Crystal, Space group, System, measured, Functional, Remark, Result
hexagonal Ta2V3Cu, "P63/mmc, #194", -, -, DFT-PBE, -, formation energy -0.03 eV per atom
monoclinic PtP2, "C2/c, #15", -, -, MACE-MPA-0 (machine-learned potential), -, lowest optical phonon at the zone centre (negative if imaginary) 101.8 cm⁻¹
tetragonal LaOCl, -, -, "LaOCl (P4/nmm): static permittivity = 10.8 (nanostructure, along c)", DFT-PBE, -, static dielectric constant 17.9
MgZn3Se2Te2, P3m1, "+2.4% biaxial strain in the (0001) plane, other dimensions held", -, DFT-PBEsol, -, "hole mass (harmonic mean over directions) 0.300 m_e; energy relative to the unstrained cell 10.19 meV/atom; mean in-plane stress, positive in tension 2.581 GPa"
rhombohedral LaBiFe2O6, "R3, #146", -, -, PW91, -, density of states at the Fermi level 0.497 states/eV per atom; spin polarisation near the Fermi level -100 %; largest spin moment on one atom 3.484 μB
2H-AgGaO2, P63/mmc, -, "AgGaO2 (β, cristobalite structure, Pna21): band gap = 2.18 eV", DFT (LDA), -, theoretical smallest direct gap 1.844 eV
InAl3N4, Cm, -0.5% uniaxial strain along [001], -, PET-OMAD-S (machine-learned potential), -, "energy relative to the unstrained cell 0.215 meV/atom; uniaxial stress, positive in tension -1.198 GPa"
orthorhombic ZrNbSi4, "Amm2, #38", -, -, revPBE, -, volume 16.2 Å³ per atom
L12 ZrAl3, "Pm-3m, #221", -, ZrAl3 (I4/mmm): volume = 17.34 Å³/atom (diffraction), SCAN, -, volume 16.9 Å³ per atom
L12 TaIr3, -, -, -, DFT (LDA), -, density of states within about 0.2 eV of the Fermi level 0.361 states/eV per atom; mean Fermi velocity 6.219 10⁵ m/s
tetragonal BaSe3, "P-421m, #113", "+3% uniaxial strain along [100], other dimensions held", -, PET-OMat-S (machine-learned potential), -, "energy relative to the unstrained cell 3.683 meV/atom; uniaxial stress, positive in tension 1.263 GPa"
cubic TiO2, "Fd-3m, #227", -, TiO2 (P42/mnm): volume = 10.40 Å³/atom (diffraction), Buckingham (force field), -, volume 25.5 Å³ per atom
Na2AgBi3S6, C2/m, -, -, DFT (LDA), doubtful: it includes the strain energy of another functional's geometry, formation energy -0.64 eV per atom
cubic Ag6AsPO8, "P23, #195", at 4 GPa, -, DFT-PBE, -, theoretical band gap 0.00 eV
cubic RuNi2Ga, "Fm-3m, #225", -, -, DFT-PBE, -, volume 12.6 Å³ per atom
trigonal InGaAlP3, "P3m1, #156", +3% biaxial strain in the (0001) plane, -, DFT-PBEsol, without LO-TO splitting, highest zone-center phonon 423 cm⁻¹
tetragonal Mo3Al5, "P4/mmm, #123", +3% shear strain between [110] and [001], -, DFT (r2SCAN), -, density of states within about 0.2 eV of the Fermi level 0.607 states/eV per atom; energy relative to the unstrained cell 3.864 meV/atom; shear stress 2.716 GPa
rhombohedral MnCoSn2O6, "R3, #146", -3% biaxial strain in the (0001) plane, -, DFT-PBE, not the ground state, strain normal to the (0001) plane 3.297 %
tetragonal FeInAsS, "P4/nmm, #129", -, -, DFT-PBE, -, formation energy 0.04 eV per atom
LaYO3, P3m1, -1.2% uniaxial strain along [1-100], -, DFT (LDA), -, "energy relative to the unstrained cell 0.500 meV/atom; uniaxial stress, positive in tension -0.952 GPa"
hexagonal AuPd4In3, "P-6m2, #187", -, -, optB88-vdW, -, theoretical band gap 0.00 eV
rhombohedral Ta2Nb2C3Si, "R3m, #160", -, -, DFT (LDA), -, lattice constant a 3.105 Å; lattice constant c 35.38 Å; density 10.32 g/cm³; mean distance to the nearest neighbour 2.244 Å; shortest distance from Si to its first shell of neighbours 2.778 Å; longest distance from Si to its first shell of neighbours 3.105 Å
rhombohedral Ga2NAs, "R3m, #160", -0.75% uniaxial strain along [1-100], -, DFT-PBE, -, "density of states within about 0.2 eV of the Fermi level 0.137 states/eV per atom; energy relative to the unstrained cell 0.372 meV/atom; uniaxial stress, positive in tension -0.824 GPa"
CrTaO4, Cmmm, -, -, DFT-PBE, -, volume 11.1 Å³ per atom